Calculated properties

When W3MoSe7Te [Cm] (+3.38% shear strain between [001] and [010]) is calculated with PBE0, the calculated band-gap energy is 2.01 eV. We ran GFN1-xTB (tight binding) on Ti [Im$\bar{3}$m] and found that its mean atomic volume is 17.8 Å3/atom. Experiment gives Ti (Im-3m) a volume of 17.68 Å³/atom (298 K, diffraction). When orthorhombic MgSiN$_{2}$ [Pna2$_{1}$] (uniaxial [100] strain of +3%) is calculated with DFT-PBEsol, the mean atomic volume is 10.8 Å3/atom. When Na3SbS4 [I-43m] is calculated with GW (G0W0@PBE), the calculated band-gap energy is 3.39 eV. We ran HSE06@PBE on Sn3GeO4 [Cm] (-1% uniaxial strain along [001]) and found that its calculated band-gap energy is 0.92 eV. We ran DFT-r2SCAN on CsCrCl$_{3}$ (cesium chromium chloride) [C2/m] (remark: not the ground state; doubtful: it includes the strain energy of another functional's geometry) and found that its formation energy from the elements is -1.81 eV per atom. We ran DFT-r2SCAN on Ru$_{9}$Rh intermetallic [P$\bar{6}$m2] (-3% (0001) biaxial strain, out-of-plane dimension fixed) and found that its average nearest-neighbor distance ⟨d$_{NN}$⟩ is 2.609 Å, its minimum distance from Ru to its nearest neighbors is 2.594 Å and its maximum first-shell bond length around ruthenium is 2.653 Å. We ran WC on Rb$_{2}$Pt$_{3}$S$_{4}$ (rubidium platinum sulfide) [Fmmm] and found that its calculated direct band gap is 1.406 eV. When Sr$_{2}$Ti$_{2}$Bi$_{2}$OF$_{2}$ [I4/mmm] is calculated with DFT-r2SCAN, the formation energy from the elements is -2.36 eV per atom. We ran DFT-HSE06 on YSc$_{2}$AlN$_{4}$ (yttrium scandium aluminum nitride) [R3m] and found that its calculated band-gap energy is 1.19 eV. When CuZr [Cm] (+1.5% biaxial strain in the (001) plane, other dimensions held) is calculated with DFT-PBE, the average DOS within approximately ±0.2 eV of the Fermi level is 1.087 states/eV per atom, the strain energy per atom is 5.533 meV atom⁻¹ and the mean in-plane stress σ$_{∥}$ (positive = tensile) is 3.626 GPa. We ran PET-OMAD-S (machine-learned potential) on SrCu$_{2}$Sb$_{2}$ (strontium copper antimonide) [P4/nmm] (biaxial ε$_{∥}$ = +1%, (001) plane) and found that its strain energy per atom is 1.279 meV atom⁻¹ and its mean in-plane stress σ$_{∥}$ (positive = tensile) is 0.908 GPa.